We ran HSE06 hybrid DFT on Pd2HgRbF8 (P-1, #2) and found that its calculated min. direct gap is 0.66 eV. We ran HSE06 hybrid DFT on C26H26N2S4 (P1, #1) and found that its calculated min. direct gap is 2.12 eV and its calculated E_gap with SO coupling is 2.12 eV. When Na2BSO4F3 (P-1) is calculated with HSE06 hybrid DFT, the calculated min. direct gap is 8.07 eV and the calculated E_gap with SO coupling is 8.03 eV. We ran r2SCAN+U on nickel orthotellurate (P21/c, #14) and found that its calculated min. direct gap is 2.46 eV and its calculated E_gap with SO coupling is 2.47 eV. As measured, Ni3TeO6 (R3) has a band gap of 2.6 eV (single crystal, optical transmittance). We ran HSE06 hybrid DFT on NaCsSeCl6 (P312, #149) and found that its calculated min. direct gap is 4.04 eV, its calculated E_gap with SO coupling is 3.79 eV and its calculated Eg^dir (with SOC) is 3.88 eV. When RbK2TaSe4 (I-42m) is calculated with r2SCAN+rVV10, the calculated min. direct gap is 2.28 eV and the calculated E_gap with SO coupling is 2.22 eV. We ran HSE06 hybrid DFT on VCs2Te2Se (C2/m, #12) and found that its calculated min. direct gap is 1.76 eV and its calculated E_gap with SO coupling is 1.75 eV. When CrTlGe2Br8 (P-3, #147) is calculated with HSE06 hybrid DFT, the calculated min. direct gap is 2.58 eV and the calculated E_gap with SO coupling is 2.35 eV.